First-principles data

* Ta [Pm-3n]: MACE-MPA-0 (machine-learned potential) volume per atom 19 Å3/atom; vs observed: Ta (P-421m): volume 18.41 Å³/atom (diffraction)
* LuScH2ClI3 [P3m1]: r2SCAN+D3(BJ) volume per atom 23 Å3/atom